compound & symmetry & case & theory & result & measured \\
\hline
LiLaTiO$_{4}$ & #129 & (001)-plane biaxial strain: -0.75% & DFT (PBE) & length of lattice vector a 3.739 angstrom; unit-cell edge length c 12.49 angstrom; theoretical density 4.899 g/cc; mean NN distance 2.036 angstrom; shortest La–neighbor distance in the first coordination shell 2.384 angstrom; longest La–X distance (X = first-shell neighbor) 2.697 angstrom & unstrained LiLaTiO4 (Ruddlesden-Popper type, P4/nmm): a = 3.772, c = 12.083 Å \\
InAlN2 & P-6m2 & - & DFT (PBE) & length of lattice vector a 3.579 angstrom; unit-cell edge length c 4.671 angstrom; theoretical density 5.442 g/cc; mean NN distance 2.066 angstrom; shortest interatomic distance involving In 2.066 angstrom & - \\
TaTi$_{3}$Si$_{2}$Ge$_{2}$ & #47 & - & r2SCAN meta-GGA & length of lattice vector a 3.637 angstrom; b-axis length 4.566 angstrom; unit-cell edge length c 7.493 angstrom; theoretical density 7.020 g/cc; mean NN distance 2.603 angstrom & - \\
costibite (cobalt antimony sulfide) & - & (100)-plane biaxial strain: -2% & DFT (PBEsol) & length of lattice vector a 3.639 angstrom; b-axis length 4.692 angstrom; unit-cell edge length c 5.640 angstrom; theoretical density 7.339 g/cc; mean NN distance 2.280 angstrom; shortest Sb–neighbor distance in the first coordination shell 2.422 angstrom & CoSbS (Pmn21): a = 3.608, b = 4.873, c = 5.852 Å (diffraction, on the paper's own axes); unstrained CoSbS (marcasite type, Pmn21): density 6.87 g/cm³ (298 K, ordered, mineral costibite, X-ray density) \\
WMoS$_{2}$Se$_{2}$ & #160 & at 2 GPa & PBE+D3(BJ) & length of lattice vector a 3.201 angstrom; unit-cell edge length c 36.27 angstrom; theoretical density 7.770 g/cc; mean NN distance 2.441 angstrom; shortest Se–neighbor distance in the first coordination shell 2.517 angstrom; longest Se–X distance (X = first-shell neighbor) 2.524 angstrom & - \\
Mg$_{2}$FeIr$_{5}$C$_{2}$ & #127 & - & DFT (PBE) & length of lattice vector a 9.507 angstrom; unit-cell edge length c 2.866 angstrom & - \\
2H-lead(II) iodide & - & - & PBE+D3(BJ) & length of lattice vector a 4.559 angstrom; unit-cell edge length c 6.973 angstrom; theoretical density 6.100 g/cc; mean NN distance 3.240 angstrom; shortest Pb–neighbor distance in the first coordination shell 3.240 angstrom; longest Pb–X distance (X = first-shell neighbor) 3.240 angstrom & a = 4.54 Å, density 6.2 g/cm³ (hexagonal, layered) \\
HfTi$_{2}$Si$_{3}$ & #65 & - & DFT (PBEsol) & length of lattice vector a 3.693 angstrom; b-axis length 4.315 angstrom; unit-cell edge length c 11.38 angstrom; theoretical density 6.569 g/cc; mean NN distance 2.623 angstrom; shortest Ti–neighbor distance in the first coordination shell 2.598 angstrom & - \\
SrCo4C & Pnma & - & DFT (PBE) & length of lattice vector a 5.423 angstrom; b-axis length 5.299 angstrom; unit-cell edge length c 10.91 angstrom & - \\
TaWS$_{3}$Se & #156 & (0001)-plane biaxial strain: +1% & PBE+D3(BJ) & length of lattice vector a 3.293 angstrom; unit-cell edge length c 12.14 angstrom; theoretical density 7.864 g/cc; mean NN distance 2.465 angstrom; shortest Se–neighbor distance in the first coordination shell 2.547 angstrom; longest Se–X distance (X = first-shell neighbor) 2.547 angstrom & - \\
HfZrS4 & P-4m2 & - & DFT (PBEsol) & length of lattice vector a 4.352 angstrom; unit-cell edge length c 6.304 angstrom; theoretical density 5.534 g/cc; mean NN distance 2.528 angstrom; shortest interatomic distance involving Zr 2.531 angstrom & - \\
vacancy-ordered double perovskite cesium hexachlorotellurate & #225 & - & DFT (PBEsol) & length of lattice vector a 10.44 angstrom; theoretical density 3.538 g/cc; mean NN distance 2.800 angstrom; shortest Cs–neighbor distance in the first coordination shell 3.692 angstrom; longest Cs–X distance (X = first-shell neighbor) 3.692 angstrom & a = 10.447 Å (cubic, X-ray diffraction), density 3.51 g/cm³ (cubic) \\
Pt$_{4}$GeSi$_{3}$ & #31 & - & DFT (PBEsol) & length of lattice vector a 7.264 angstrom; b-axis length 5.955 angstrom; unit-cell edge length c 5.630 angstrom; theoretical density 12.78 g/cc; mean NN distance 2.424 angstrom; shortest Ge–neighbor distance in the first coordination shell 2.493 angstrom & - \\
HfZr$_{2}$NbO$_{8}$ & #25 & -0.8% [001] uniaxial strain & DFT (PBE) & length of lattice vector a 3.604 angstrom; b-axis length 3.604 angstrom; unit-cell edge length c 10.35 angstrom; theoretical density 7.185 g/cc; mean NN distance 2.069 angstrom; shortest Hf–neighbor distance in the first coordination shell 2.070 angstrom & - \\
TiZr$_{2}$Al & #166 & - & DFT (PBE) & length of lattice vector a 4.839 angstrom; unit-cell edge length c 11.79 angstrom; theoretical density 5.362 g/cc; mean NN distance 2.943 angstrom & - \\
In$_{3}$GaSe$_{4}$ & #156 & - & PBE+D3(BJ) & length of lattice vector a 3.954 angstrom; unit-cell edge length c 16.55 angstrom; theoretical density 5.409 g/cc; mean NN distance 2.612 angstrom; shortest Ga–neighbor distance in the first coordination shell 2.538 angstrom; longest Ga–X distance (X = first-shell neighbor) 2.619 angstrom & - \\
PdNi$_{3}$Si$_{4}$ & #6 & +2% [001] uniaxial strain & DFT (PBEsol) & length of lattice vector a 5.246 angstrom; b-axis length 3.318 angstrom; unit-cell edge length c 5.784 angstrom; theoretical density 6.513 g/cc; mean NN distance 2.303 angstrom; shortest Si–neighbor distance in the first coordination shell 2.239 angstrom & - \\
InGaS3 & R3c & +1.5% biaxial strain in the (0001) plane & r2SCAN meta-GGA & length of lattice vector a 6.482 angstrom; unit-cell edge length c 16.98 angstrom; theoretical density 4.527 g/cc; mean NN distance 2.428 angstrom; shortest Ga–neighbor distance in the first coordination shell 2.390 angstrom; longest Ga–X distance (X = first-shell neighbor) 2.668 angstrom & - \\
Ga4SeS3 & P3m1 & - & PBE+D3(BJ) & length of lattice vector a 3.632 angstrom; unit-cell edge length c 15.52 angstrom; theoretical density 4.253 g/cc; mean NN distance 2.375 angstrom & - \\
Nd$_{3}$MnPt$_{5}$ & #148 & - & DFT (PBE) & length of lattice vector a 8.483 angstrom; unit-cell edge length c 18.25 angstrom & - \\
WSTe & #160 & (0001)-plane biaxial strain: +0.5% & PBE+D3(BJ) & length of lattice vector a 3.343 angstrom; unit-cell edge length c 19.26 angstrom; theoretical density 9.181 g/cc; mean NN distance 2.526 angstrom; shortest S–neighbor distance in the first coordination shell 2.430 angstrom; longest S–X distance (X = first-shell neighbor) 2.430 angstrom & - \\
BaSrZrTiO6 & Pmm2 & +1.5% uniaxial strain along [001] & DFT (PBE) & length of lattice vector a 5.737 angstrom; b-axis length 5.744 angstrom; unit-cell edge length c 4.273 angstrom; theoretical density 5.426 g/cc; mean NN distance 2.122 angstrom; shortest Ba–neighbor distance in the first coordination shell 2.852 angstrom & - \\
Mo$_{4}$SSe$_{7}$ & #6 & -2.4% [100] uniaxial strain & PBE+D3(BJ) & length of lattice vector a 5.507 angstrom; b-axis length 3.277 angstrom; unit-cell edge length c 12.69 angstrom; theoretical density 7.020 g/cc; mean NN distance 2.478 angstrom; shortest Se–neighbor distance in the first coordination shell 2.503 angstrom & - \\
TiPtSe4 & P2/m & - & PBE+D3(BJ) & length of lattice vector a 5.642 angstrom; b-axis length 3.644 angstrom; unit-cell edge length c 6.049 angstrom; theoretical density 7.466 g/cc; mean NN distance 2.539 angstrom; conventional unit-cell parameter β 91.62 degrees & - \\